DFT results

With HSE06@PBE, we obtain for spinel mercury thioindate a theoretical bandgap of 1.24 eV. Experimentally, it has a band gap of 2.0 eV (spinel).

Calculations on a (001) film of Pt2Ni3Cu (about 12 Å thick ({101} on the underlying tetragonal axes)) with LDA (remark: doubtful) yield a theoretical bandgap of 0.00 eV.

With PBE+D3, we obtain for the (100) face of SnSiO4 (#113) (11.3 Å film) a theoretical bandgap of 1.77 eV.

Calculations on the (010) face of B4N3P (#8) (4.1 Å film) with HSE06@PBE yield a theoretical bandgap of 2.75 eV.

With r2SCAN, we obtain for the (10-11) face of NbTa2C3 (#189) (7.5 Å film) a theoretical bandgap of 0.00 eV.

Calculations on Al12Zr3Hf (#38) with PBEsol (remark: doubtful: it relaxed to a cell whose proportions differ from the given one's by over 8%) yield a theoretical bandgap of 0.00 eV.

With r2SCAN, we obtain for the (11-20) surface of NiSnSb2 (R3m) (6.3 Å film) a theoretical bandgap of 0.00 eV.

With PBE, we obtain for In2PAs (P3m1) a theoretical bandgap of 0.15 eV.

Calculations on the (0001) face of SnO2 (stannic oxide) (#152) (10.4 Å film) with r2SCAN yield a theoretical bandgap of 2.26 eV. In experiments on bulk SnO2 (P42/mnm), the band gap is 3.54 eV.

With HSE06@PBE, we obtain for a sheet of AuBr (gold monobromide) (#138) (2 layers) a theoretical bandgap of 2.51 eV.

With LDA, we obtain for AsPNb2O8 (#7) a theoretical bandgap of 2.11 eV.

With r2SCAN, we obtain for NbTa5 (#10) a theoretical bandgap of 0.00 eV.

Calculations on the (0001) face of alpha-quartz germanium oxide (5.7 Å film) with HSE06@PBE yield a theoretical bandgap of 3.85 eV. Experiment gives bulk GeO2 (hexagonal, quartz type, P3121) a band gap of 6.6 eV.

Calculations on ZrO2 (Pca21) with HSE06@PBE yield a theoretical bandgap of 5.83 eV. In the lab, ZrO2 (phase not stated) shows a band gap of 5.7 eV (approximate).

With PBE+D3(BJ), we obtain for a sheet of Sb3GaSe2Te4 (#8) (2 layers) (remark: doubtful: the gap is so narrow that the bands may be crossed or inverted) a theoretical bandgap of 0.09 eV.

Calculations on YPtSb (F-43m) with r2SCAN yield a theoretical bandgap of 0.46 eV. When YPtSb (F-43m) is measured, the band gap is 0.16 eV (high-temperature resistivity).

Calculations on the (11-20) face of B2NP (#156) (8.6 Å film) with PBEsol yield a theoretical bandgap of 0.73 eV.

With HSE06@PBE, we obtain for the (010) face of AlGa3InAs5 (#8) (6.2 Å film) a theoretical bandgap of 0.96 eV.

With r2SCAN, we obtain for WMoSe4 (Pmma) a theoretical bandgap of 0.87 eV. When Mo0.5W0.5Se2 (monolayer, P63/mmc) is measured, the optical gap is 1.63 eV (monolayer, 12 K, photoluminescence).

With r²SCAN+D3(BJ), we obtain for a sheet of W2S3Te (#31) (2 layers) a theoretical bandgap of 0.67 eV.

Calculations on ZnCdMgO3 (#11) with BLYP yield a theoretical bandgap of 1.19 eV.

Calculations on the (111) face of cuprite-type argentous oxide (10.9 Å film) with HSE06 yield a theoretical bandgap of 1.45 eV. As measured, Ag2O (Pn-3m) has a band gap of 1.46 eV (p-type).

Calculations on the (110) face of V3Ta2CN4 (#139) (8.4 Å film) with PBEsol yield a theoretical bandgap of 0.00 eV.

With r2SCAN, we obtain for the (11-20) face of Ga2In2As3Sb (#160) (4.2 Å film) a theoretical bandgap of 1.66 eV.